First-principles data

compound & space group & case & method & remark & result & experimental value \\
\hline
Hf$_3$Se & Cmcm, no. 63 & point defect $\mathrm{Sn_{Hf}}$ (15-fold site), on 1 of 18 sublattice sites & HSE06 & - & N(E) within ~0.4 eV of E$_F$ 0.475 states/eV per atom & - \\
Sb$_2$Se$_2$Te & R-3m, no. 166 & - & HSE06+D3(BJ) & - & computed largest eigenvalue gap in the neighborhood of the Fermi level 0.720 eV; computed ε(lowest unoccupied) − ε(highest occupied) 0.720 eV & - \\
Ta$_4$GaTe$_4$Se$_4$ & F-43m, no. 216 & point defect $\mathrm{Pb_{Ga}}$, on 1 of 4 sublattice sites & PBEsol & - & N(E) within ~0.4 eV of E$_F$ 0.606 states/eV per atom & - \\
CrIrAl$_2$ (110) surface & Fm-3m, no. 225 & t$_{film}$ = 6.4 Å & LDA & doubtful & degree of spin polarisation around E$_F$ 13.89 % & - \\
Y$_3$MnAlPS$_6$ & P1, no. 1 & dopants on mutually distant sites & evGW0@r²SCAN & not the ground state & computed largest eigenvalue gap in the neighborhood of the Fermi level 1.012 eV; computed ε(lowest unoccupied) − ε(highest occupied) 1.012 eV & - \\
SiS2 & - & sheet & HSE06 & - & computed largest eigenvalue gap in the neighborhood of the Fermi level 2.333 eV; computed ε(lowest unoccupied) − ε(highest occupied) 2.333 eV & - \\
NaLi2AsO4 & Pmn21 & (010) surface, 10.4 Å film & TM & - & valence band maximum below the vacuum level 6.20 eV & - \\
Ga$_3$Al$_3$P$_4$As$_2$ & P-4m2, no. 115 & point defect $\mathrm{Sn_{Ga}}$ (next to 4 As), on 1 of 12 sublattice sites & PBEsol & - & substitution energy E$_{sub}$ 1.43 eV & - \\
CsUCuS3 & Cmcm & - & PBEsol & - & lattice parameter a 3.903 angstrom; b lattice parameter 15.20 angstrom; lattice parameter c 10.12 angstrom & a = 4 Å (single crystal, 153 K, single-crystal X-ray diffraction, on the paper's own axes) \\
RhCoAl$_2$ & Fm-3m, no. 225 & point defect $\mathrm{Fe_{Co}}$, on 1 of 8 sublattice sites & HISS & - & N(E) within ~0.4 eV of E$_F$ 0.137 states/eV per atom & - \\
Hf$_2$TiCN$_2$ & P-3m1, no. 164 & point defect $\mathrm{Nb_{Hf}}$, on 1 of 8 sublattice sites & MACE-MPA-0 (machine-learned potential) & - & substitution energy E$_{sub}$ 1.35 eV & - \\
Cl1 Mo1 O5 P1 Rb1 & P4/nmm, #129 & (100) surface, 6.5 Å thick & r2SCAN & - & electron affinity 3.35 eV & - \\
Y$_3$Cu$_2$Al & P4/mmm, no. 123 & - & LDA & - & N(E) within ~0.2 eV of E$_F$ 0.638 states/eV per atom & - \\
LiCrSe$_2$ (10-10) surface & P-3m1, no. 164 & t$_{film}$ = 9.5 Å & HISS & - & valence band maximum below the vacuum level 6.36 eV & - \\
B$_4$PAs$_2$Sb & Pmm2, no. 25 & point defect $\mathrm{N_{P}}$, on 1 of 8 sublattice sites & HSE06 & - & computed largest eigenvalue gap in the neighborhood of the Fermi level 1.205 eV; computed ε(lowest unoccupied) − ε(highest occupied) 1.205 eV & - \\
Pb$_4$CdS$_5$ & Immm, no. 71 & - & rev-vdW-DF2 & doubtful: it includes the strain energy of another functional's geometry & heat of formation -0.69 eV/atom & - \\
MnPd$_4$Ni$_4$ & I4/mmm, no. 139 & - & PBEsol & - & volume per atom 12.6 Å3/atom & - \\
ordered CdS$_{0.25}$Se$_{0.75}$ & Amm2, no. 38 & neutral point defect $\mathrm{V_{Cd}}$ (next to 4 Se), 32 atoms/cell & r2SCAN & - & average nearest-neighbor outward relaxation at the defect site -0.193 angstrom; max. displacement of host atoms 0.216 angstrom & - \\
L12 Pt$_3$Ag & - & point defect $\mathrm{Ir_{Ag}}$, on 1 of 8 sublattice sites & PBEsol & - & substitution energy E$_{sub}$ 0.18 eV & - \\
Ti$_2$Ru$_3$Ir$_3$Al$_4$ & Imm2, no. 44 & point defect $\mathrm{Co_{Ir}}$ (next to 6 Al, 4 Ir, 2 Ru and 2 Ti), on 1 of 6 sublattice sites & r²SCAN+rVV10 & - & N(E) within ~0.4 eV of E$_F$ 0.278 states/eV per atom & - \\
La$_2$Ni$_7$ & R-3m, no. 166 & - & r2SCAN & - & volume per atom 14.7 Å3/atom & La2Ni7 (P63/mmc): volume = 15.12 Å³/atom (diffraction) \\
CaMo6Se8 & R-3 & I substituting for Se (next to 1 Ca and 3 Mo), 1 in 16 & N12 & - & substitution energy E$_{sub}$ 1.02 eV & - \\
φ-AgIn2 & I4/mcm & Sc substituting for Ag, 1 in 8 & r2SCAN & doubtful: the k-mesh, or the interpolation on it, may be too coarse & lattice parameter a 6.928 angstrom; lattice parameter c 5.693 angstrom & - \\
EuZn$_2$Si$_2$ & Fmmm, no. 69 & - & PBEsol & - & magnetic moment per atom 1.38 μB per atom & - \\